{"formula": "CoPO", "sg": "P213", "xc": "DFT-PBEsol", "hole eff. mass (directional harmonic avg.) [m_0]": 2.078, "shear modulus (VRH average) [GPa]": 111.6, "modulus of elasticity (Hill average) [GPa]": 280.9, "elastic stiffness constant C11 [GPa]": 421.8, "elastic stiffness constant C12 [GPa]": 79.93}
{"formula": "Zr3O", "sg": "P-31c", "case": "with the lattice vectors of Ti3O", "xc": "hybrid DFT (HSE06)", "calculated energy gap [eV]": 0.00}
{"formula": "Pd2NiSn", "sg": "P4/mmm", "xc": "SevenNet-l3i5 (machine-learned potential)", "wavenumber of the lowest-lying optical phonon at the Brillouin zone centre (negative if imaginary) [cm-1]": 96.04}
{"formula": "Li3SbS3", "sg": "R-3", "case": "(0001) biaxial strain, ε = -2%", "xc": "MACE-MPA-0 (machine-learned potential)", "average volume per atom [A^3/atom]": 20.1}
{"formula": "Cs2KCrF6", "sg": "Fm-3m", "xc": "LDA (VWN)", "largest local spin magnetic moment μ_spin [μ_B]": 2.532}
{"formula": "HfV2C2", "sg": "R-3m", "xc": "DFT-PBEsol", "N(E) within ~0.2 eV of EF [states/eV per atom]": 0.435}
{"formula": "TiCuB", "sg": "R3m", "xc": "DFT-PBEsol", "N(E) within ~0.2 eV of EF [states/eV per atom]": 0.536, "ΔE relative to P-3m1 [meV atom⁻¹]": 6.07}
{"formula": "V4Ru8Ga3Si", "sg": "Pmmm", "case": "-3% uniaxial strain along [010]", "xc": "DFT-PBEsol", "average volume per atom [A^3/atom]": 13.0}
{"formula": "P", "sg": "R-3m", "case": "+2.4% uniaxial strain along [0001], other dimensions held", "xc": "HSE06+D3", "calculated energy gap [eV]": 3.80, "observed": "unstrained P (orthorhombic layered black phosphorus, Cmce): band gap 0.3 eV (electrical measurements)"}
{"formula": "GdInSe2", "sg": "R-3m", "xc": "DFT-PBEsol", "elastic stiffness constant C44 [GPa]": 28.59, "largest local spin magnetic moment μ_spin [μ_B]": 6.768, "isotropic Poisson ratio (VRH)": 0.256, "longitudinal sound velocity vl (polycrystalline) [km/s]": 3.355, "S-wave velocity of the polycrystalline material [km/s]": 1.922, "θD^el [K]": 210.2}
{"formula": "ZnWO4", "sg": "P2/c", "case": "under 5 GPa", "xc": "hybrid DFT (HSE06)", "largest Zn–ligand distance in the first coordination shell [angstrom]": 2.187, "volumetric change [%]": -2.932}
{"formula": "LiICl2", "sg": "P6_3/mmc", "xc": "rSCAN", "me* [m_0]": 0.55}
{"formula": "wurtzite CdSe", "case": "ε = +2.4% along [1-100], all other strain components zero", "xc": "Stillinger-Weber (force field)", "total energy per atom referenced to zero strain [meV atom⁻¹]": 4.693, "uniaxial normal stress (compression negative) [GPa]": 2.233}
{"formula": "VCo", "sg": "Pm-3m", "case": "-1.5% uniaxial strain along [111]", "xc": "PET-OMat-S (machine-learned potential)", "total energy per atom referenced to zero strain [meV atom⁻¹]": 2.110, "uniaxial normal stress (compression negative) [GPa]": -3.725}
{"formula": "Pt2Sn3", "sg": "R-3c", "xc": "DFT-PBEsol", "average volume per atom [A^3/atom]": 22.6, "observed": "Pt2Sn3 (P63/mmc): volume 21.08 Å³/atom (diffraction)"}
{"formula": "cotunnite (PbCl2)", "sg": "Pnma", "case": "shear strain of +2.25% between the [010] and [100] directions", "xc": "DFT-PBEsol", "remark": "doubtful", "me* [m_0]": 0.57}